Computed values

Compound; Space group; Case; Theory; Remark; Result; experiment
BaScSe2; R-3m; -; SCAN; -; "electronic DOS in a window of about ±0.2 eV centered on the Fermi energy 0.499 states/eV per atom; average electron speed at the Fermi level 4.749 10⁵ m/s"; -
Ru3AlNi2; P3m1; -; PBEsol+SOC; -; electronic DOS in a window of about ±0.2 eV centered on the Fermi energy 0.833 states/eV per atom; -
PtAl5; P-3m1; -; SCAN; -; electronic DOS in a window of about ±0.2 eV centered on the Fermi energy 0.376 states/eV per atom; -
kesterite Cu2NiGeS4; -; -; PBEsol; -; electronic DOS in a window of about ±0.2 eV centered on the Fermi energy 0.720 states/eV per atom; -
YCu2As2; P-3m1; -; r2SCAN; -; "electronic DOS in a window of about ±0.2 eV centered on the Fermi energy 0.450 states/eV per atom; direction-averaged ωp 4.755 eV; ab-plane unscreened plasma frequency 4.750 eV; c-axis Drude plasma frequency 4.766 eV; product of resistivity and electron mean free path, averaged over directions 13.71 10⁻¹⁶ Ω m²; ρ0λ within the basal plane 13.97 10⁻¹⁶ Ω m²"; -
VTi3C4; I4/mmm; -; mBEEF; -; electronic DOS in a window of about ±0.2 eV centered on the Fermi energy 0.296 states/eV per atom; -
delta-Sb2Te; -; +3% biaxial strain in the (0001) plane, other dimensions held; LDA; -; electronic DOS in a window of about ±0.2 eV centered on the Fermi energy 0.051 states/eV per atom; -
Sc3PdGa2; P4/mmm; -; HSE06; -; electronic DOS in a window of about ±0.2 eV centered on the Fermi energy 0.281 states/eV per atom; -
Ni3In2Se2; R-3m; -; GAM; -; electronic DOS in a window of about ±0.2 eV centered on the Fermi energy 0.578 states/eV per atom; -
SrMn2As2; P-3m1; on the lattice of SrMn2P2; r2SCAN; doubtful: it relaxed to a cell whose proportions differ from the given one's by over 8%; "electronic DOS in a window of about ±0.2 eV centered on the Fermi energy 0.360 states/eV per atom; near-EF spin polarization -35.57 %; maximum local spin moment 4.356 μB"; unstrained SrMn2As2 (trigonal CaAl2Si2-type, P-3m1): ordered moment 3.6 μB (for Mn, neutron diffraction)
ZnTi5; P-6m2; on the lattice of MgTi5; r2SCAN; -; "electronic DOS in a window of about ±0.2 eV centered on the Fermi energy 0.882 states/eV per atom; direction-averaged ωp 3.159 eV; ab-plane unscreened plasma frequency 3.713 eV; c-axis Drude plasma frequency 1.540 eV; product of resistivity and electron mean free path, averaged over directions 17.61 10⁻¹⁶ Ω m²; ρ0λ within the basal plane 12.87 10⁻¹⁶ Ω m²"; -
TaIr2Cu; I4/mmm; +0.8% biaxial strain in the (001) plane; OFR2; -; "electronic DOS in a window of about ±0.2 eV centered on the Fermi energy 0.503 states/eV per atom; average electron speed at the Fermi level 5.401 10⁵ m/s; energy relative to the unstrained structure 1.083 meV atom⁻¹; average in-plane normal stress (+ tensile, − compressive) 1.698 GPa"; -
A15 Ta3Au; Pm-3n; -; LAK; -; electronic DOS in a window of about ±0.2 eV centered on the Fermi energy 1.236 states/eV per atom; -
Rh2AgIn3; P4/mmm; -; LDA; -; electronic DOS in a window of about ±0.2 eV centered on the Fermi energy 0.440 states/eV per atom; -
LaCuGe3; I4mm; -; LDA; -; electronic DOS in a window of about ±0.2 eV centered on the Fermi energy 0.348 states/eV per atom; -
ordered W0.5Mo0.5Pt; Pmm2; -; LDA (VWN); -; "electronic DOS in a window of about ±0.2 eV centered on the Fermi energy 0.726 states/eV per atom; average electron speed at the Fermi level 3.674 10⁵ m/s"; -
barium antimonate; P4/mmm; -1% biaxial strain in the (001) plane; PBEsol; -; "electronic DOS in a window of about ±0.2 eV centered on the Fermi energy 0.237 states/eV per atom; energy relative to the unstrained structure 2.813 meV atom⁻¹; average in-plane normal stress (+ tensile, − compressive) -3.321 GPa"; -
NbAl2; P6/mmm; -; SCAN; -; "electronic DOS in a window of about ±0.2 eV centered on the Fermi energy 0.610 states/eV per atom; average electron speed at the Fermi level 4.089 10⁵ m/s"; -
IrCoSi2; Pmn2_1; -; PBEsol; -; "electronic DOS in a window of about ±0.2 eV centered on the Fermi energy 0.393 states/eV per atom; shear modulus (VRH average) 103.2 GPa; VRH-averaged elastic modulus E 268.1 GPa; polycrystalline Poisson's ratio ν (Hill average) 0.298; polycrystalline P-wave velocity 5.982 km s⁻¹; transverse wave speed cT in a polycrystalline solid 3.206 km s⁻¹"; -
TaAuAg; P4/nmm; -; r2SCAN-L; -; electronic DOS in a window of about ±0.2 eV centered on the Fermi energy 0.419 states/eV per atom; -
Nb7Ir; I4/mmm; on the lattice of V7Ir; LDA; -; electronic DOS in a window of about ±0.2 eV centered on the Fermi energy 0.581 states/eV per atom; -
SrCaAu2Zn; Imm2; +2% uniaxial strain along [001], other dimensions held; r2SCAN; -; "electronic DOS in a window of about ±0.2 eV centered on the Fermi energy 0.427 states/eV per atom; energy relative to the unstrained structure 2.376 meV atom⁻¹; applied uniaxial stress (σ > 0 for tension) 1.499 GPa"; -
IrCuMg4; P4/mmm; on the lattice of IrCuIn4; r2SCAN; -; "electronic DOS in a window of about ±0.2 eV centered on the Fermi energy 0.332 states/eV per atom; direction-averaged ωp 5.435 eV; ab-plane unscreened plasma frequency 5.469 eV; c-axis Drude plasma frequency 5.367 eV; product of resistivity and electron mean free path, averaged over directions 14.74 10⁻¹⁶ Ω m²; ρ0λ within the basal plane 14.73 10⁻¹⁶ Ω m²"; -
V5In; Cmmm; -; TM; -; electronic DOS in a window of about ±0.2 eV centered on the Fermi energy 0.801 states/eV per atom; -
ScPt2Sn; P4/mmm; -; HISS+SOC; -; "electronic DOS in a window of about ±0.2 eV centered on the Fermi energy 0.334 states/eV per atom; average electron speed at the Fermi level 7.377 10⁵ m/s"; -
YTiInGa; F-43m; -; PBEsol; not the ground state; "electronic DOS in a window of about ±0.2 eV centered on the Fermi energy 1.089 states/eV per atom; average electron speed at the Fermi level 2.338 10⁵ m/s; near-EF spin polarization 52.68 %; elastic tensor component C11 59.43 GPa; elastic tensor component C12 90.08 GPa; elastic tensor component C44 32.35 GPa"; -
YScAu2Ge2; P3m1; -; MS-B86bl; doubtful: the average over energy may be far from the value at the Fermi level itself, and can even change the other way; electronic DOS in a window of about ±0.2 eV centered on the Fermi energy 0.288 states/eV per atom; -
LaScGa4; P6/mmm; -; PBEsol; -; "electronic DOS in a window of about ±0.2 eV centered on the Fermi energy 0.545 states/eV per atom; direction-averaged ωp 4.023 eV; ab-plane unscreened plasma frequency 4.183 eV; c-axis Drude plasma frequency 3.682 eV; product of resistivity and electron mean free path, averaged over directions 15.51 10⁻¹⁶ Ω m²; ρ0λ within the basal plane 15.13 10⁻¹⁶ Ω m²"; -
MgTa2C; R3m; -; optB86b-vdW; -; "electronic DOS in a window of about ±0.2 eV centered on the Fermi energy 0.398 states/eV per atom; average electron speed at the Fermi level 2.962 10⁵ m/s"; -
TiMoN; P4/mmm; -; PBEsol+SOC; -; "electronic DOS in a window of about ±0.2 eV centered on the Fermi energy 0.836 states/eV per atom; average electron speed at the Fermi level 3.895 10⁵ m/s"; -
Ti2Se; P63/mmc; -; WC; -; electronic DOS in a window of about ±0.2 eV centered on the Fermi energy 0.608 states/eV per atom; -
PdGe2; Pnnm; -; r2SCAN; -; electronic DOS in a window of about ±0.2 eV centered on the Fermi energy 0.333 states/eV per atom; -